With DFT (r2SCAN), we obtain for Zr₃Au₃Cu₂ (space group P6̄2m, no. 189) a calculated band gap of 0.00 eV.
With HISS, we obtain for Ba2Pt3Ga (space group Pmm2) a calculated band gap of 0.00 eV.
With OFR2, we obtain for ZrAgZn (space group P6̄m2, no. 187) a calculated band gap of 0.00 eV.
Calculations on InSn₃ (space group I4/mmm, no. 139) with hybrid DFT (HSE06) yield a calculated band gap of 0.00 eV.
With hybrid DFT (HSE06), we obtain for Ag2InGaO4 (space group P-3m1) a calculated band gap of 1.76 eV.
Calculations on CuInAu₂Sn₂ (space group R3m, no. 160) (with the lattice vectors of AgInAu₂Sn₂) with HSEsol yield a calculated band gap of 0.00 eV.
Calculations on CsYSnCl₆ (space group P312, no. 149) ((0001) plane strained biaxially by -2.25%) with hybrid DFT (HSE06) yield a calculated band gap of 4.84 eV.
Calculations on TaNbVN₃ (space group Amm2, no. 38) with HSEsol yield a calculated band gap of 0.00 eV.
Calculations on KSnS₃ (space group P1̄, no. 2) ((001) plane strained biaxially by -4.5%) with r2SCAN+D3(BJ)-ATM yield a calculated band gap of 1.55 eV.
Calculations on WTeSe4 (space group P2/m) with hybrid DFT (HSE06) yield a calculated band gap of 0.00 eV.
With hybrid DFT (HSE06), we obtain for Zn₃HgSSeTe₂ (space group Cm, no. 8) a calculated band gap of 1.28 eV.
Calculations on Li₃As (space group Fm3̄m, no. 225) with GW (G0W0@PBE) yield a calculated band gap of 1.86 eV.
With rev-vdW-DF2, we obtain for SrPb5Te6 (space group C2/m) a calculated band gap of 1.08 eV.
Calculations on CaZn2SnSi (space group I-4m2) with hybrid DFT (HSE06) yield a calculated band gap of 0.00 eV.
Calculations on YPdZnGe2 (space group I-4m2) (on the lattice of YPdZnSi2) with DFT (PBEsol) yield a calculated band gap of 0.00 eV.
Calculations on Ga₃AlN₄ (space group Cm, no. 8) with hybrid DFT (HSE06) yield a calculated band gap of 1.66 eV. Measurements on Ga3AlN4 (alloy, P63mc) find a band gap of 3.95 eV (film, 106 nm, 300 K, spectroscopic ellipsometry).